compound & symmetry & case & method & result & measured \\
\hline
cubic cobalt monoxide & F-43m & up-up-down-down spin configuration & HSE06 hybrid DFT & net spin moment 0.0 μ_B/atom & - \\
cubic Rh7Ag & Fm-3m & - & BLYP & density of electronic states g(E) within roughly 0.2 eV on either side of the Fermi level 1.761 states/eV per atom & - \\
monoclinic C14H8O2 & P21/c & pressurized to 0.5 GPa & r²SCAN+D3(BJ) & V/N 9 Å³/atom & C14H8O2 (P21/c) at ambient pressure: volume = 9.93 Å³/atom (260 K, diffraction) \\
monoclinic Zr2I4BrCl & Pm & pressurized to 1.5 GPa & vdW-DF-C09 & theoretical electronic band gap 0.0 eV & - \\